First-principles data

r²SCAN predicts that tetragonal Po1 Ti2 (P4/nmm, no. 129) has a magnetic moment of 0.0 μB per atom.
r²SCAN predicts that monoclinic Nb2 O8 Ta1 (C2/m, no. 12) has an average potential for lithium uptake down to 0.05 V of 1.03 V, a Li storage capacity down to 0.05 V of 867 mAh/g and a volume change on Li uptake down to 0.05 V of 67 %.
diffusion Monte Carlo on cohesion (with LDA's fixed nodes) gives orthorhombic BrF5 (bromine(V) fluoride) (Cmc2_1, no. 36) a DMC atomization energy per atom of 1.71 eV per atom.
r²SCAN predicts that monoclinic Nb1 Ni2 Ti1 (Pm, no. 6) (no spin) has a density of 7.89 g cm⁻³ and a N(E_F) of 0.939 per eV per atom.
r2SCAN+rVV10 gives orthorhombic Nb1 P1 Se1 (Immm, no. 71) a volume per atom of 17 A^3/atom. Experimentally, it has a volume of 17.15 Å³/atom (diffraction).
r²SCAN gives tetragonal Al2 Cr1 (I4/mmm, no. 139) a volume per atom of 14 A^3/atom.
r²SCAN predicts that the (100) surface plane of monoclinic B10 Be1 C4 (C2, no. 5) has a γ_surf of 2.5 J/m2.
r2SCAN+rVV10 gives trigonal Al1 Ni4 P1 Se4 (P3m1, no. 156) a volume per atom of 18 A^3/atom.
r²SCAN gives rhombohedral F1 Fe7 Mg3 Ni2 O15 (R3m, no. 160) a density of 4.67 g cm⁻³, a decomposition energy (negative if stable) of 94 meV/atom and an E_coh of 5.13 eV per atom.
r²SCAN gives trigonal Li2SiF6 (lithium fluorosilicate) (P321, no. 150) a calculated bandgap of 9.6 eV.
r²SCAN predicts that the (311) surface plane of monoclinic In3 La3 Ru2 (C2/m, no. 12) has a γ_surf of 0.9 J/m2.
r²SCAN predicts that B1 magnesium selenide has a density of 4.18 g cm⁻³, a decomposition energy (negative if stable) of 11 meV/atom and an E_coh of 3.58 eV per atom. Experimentally, it has a density of 4.21 g/cm³ (rock salt). Experimentally, MgSe (phase not stated) has a cohesive energy of 662 kJ/mol (heats of formation).
r²SCAN gives tetragonal Be1 Ca1 Mn1 P2 (P4/nmm, no. 129) a magnetic moment of 0.0 μB per atom.
r²SCAN gives the (101) surface of BaCu2S2 (I41/amd) a γ_surf of 0.5 J/m2.
r²SCAN gives InGa2Ge3 (P-3m1) a density of 5.78 g cm⁻³, a decomposition energy (negative if stable) of 25 meV/atom, an E_coh of 3.26 eV per atom and a N(E_F) of 0.21 per eV per atom.
HSE predicts that tetragonal B3 Li2 N1 O4 (I-4m2, no. 119) has a calculated bandgap of 6.9 eV.